Computed values

Within HSE06@PBE, MgCdIn4O8 [F-43m] (on the lattice of MgCdGa4O8) is found to have a calculated E$_g$^dir of 3.797 eV.
Ge$_3$Sn [P3m1] was studied in PET-OMAD-S (machine-learned potential), where its E$_f$ equals 0.07 eV/atom.
Within PBE, InPS$_4$ [I-4] (at 2 GPa) is found to have a harmonic mean of the directional hole effective masses of 0.804 m_e.
Within LDA, Sc2AlN3 [Immm] (-3% biaxial strain in the (001) plane) (remark: doubtful: the gap is so narrow that the bands may be crossed or inverted) is found to have a calculated VBM–CBM gap of 0.03 eV.
Within rVV10, WRe3O12 [Pmm2] (remark: doubtful) is found to have an E$_f$ of -1.81 eV/atom.
YGa$_4$InN$_6$ [P3m1] was studied in rev-vdW-DF2, where its average volume per atom equals 13.3 Å³/atom.
CdZn3Se2Te2 [Pm] was studied in PBEsol, where its average volume per atom equals 26.4 Å³/atom.
Within LDA, YOCl [P4/nmm] is found to have an average volume per atom of 15.8 Å³/atom. When it is measured, the volume is 16.75 Å³/atom (diffraction).